First-principles data

crystal	symmetry	system	expt.	method	remark	volume [Å³ per atom]
BaErP2O8	P-3m1	-	-	r²SCAN	-	16
bcc tin	Im-3m	at 4.5 GPa	Sn (I41/amd) at ambient pressure: volume = 27.05 Å³/atom (diffraction)	GFN1-xTB (tight binding)	-	19
ordered Si0.5Sn0.5	P-4m2	-	-	GFN1-xTB (tight binding)	-	27
Nb3VCrN5	R3m	-	-	HSE06	-	10
Zn2Pb2SSe2Te	Amm2	-	-	r²SCAN	-	30
Pb7Se3Te4	R-3m	R-3m order with 29% unlike pairs	-	GFN1-xTB (tight binding)	-	28
AlTaSe4	P2/m	-	-	rev-vdW-DF2	-	23
Cs2InCl5	P4/mmm	-1% uniaxial strain along [100]	-	HSE06	-	37
Ga2In5As2Sb5	R3m	at 0.5 GPa	-	PBEsol	-	31
Zr2WTi2C5	R-3m	at 12 GPa	-	r²SCAN	-	11
ordered Mg0.2Cd0.8S0.6Te0.4	R3m	-	-	r²SCAN	-	29
Mg5Zn	Amm2	+2% biaxial strain in the (100) plane	-	r²SCAN	-	21
V6MoFe	Pm-3	-	-	MACE-MPA-0 (machine-learned potential)	-	13
ZrAl3-type Pd3In	-	-	-	PBEsol	-	16
XeCl2	I4/mmm	-	-	SevenNet-0+D3(BJ) (machine-learned potential)	doubtful: it relaxed to a cell whose proportions differ from the given one's by over 8%	42
Ag5Au3	P4/mmm	-	-	r²SCAN	-	17
Ti3Ge2SiN8	R3m	-	-	SevenNet-0 (machine-learned potential)	-	10
RbLiSe	P4/nmm	-	-	r²SCAN+D3(BJ)	-	26
CdZrSi2O7	C2	-	-	LAK	-	13
silicon mononitride	Pnnm	at 8 GPa	-	r²SCAN	-	12
KAcCl4	Imma	-	-	PBEsol	-	30
RbMgBiCl6	P312	at 1.5 GPa	-	PBEsol+D3(BJ)	doubtful: it relaxed to a cell whose proportions differ from the given one's by over 8%	28
Rb3Cs3Cd6AsP5	P31m	-	-	HSE06	-	32
Pb2RuTaO6	P4/mmm	-	-	TM	-	13